First-principles data

| Crystal | Symmetry | Method | Atomic volume [Å^3/atom] | experiment |
|---|---|---|---|---|
| Ga1 In1 O3 | R3c | PET-OMAD-S+D3(BJ) (machine-learned potential) | 10.9 | Ga1 In1 O3 (P63/mmc): volume = 11.42 Å³/atom (diffraction) |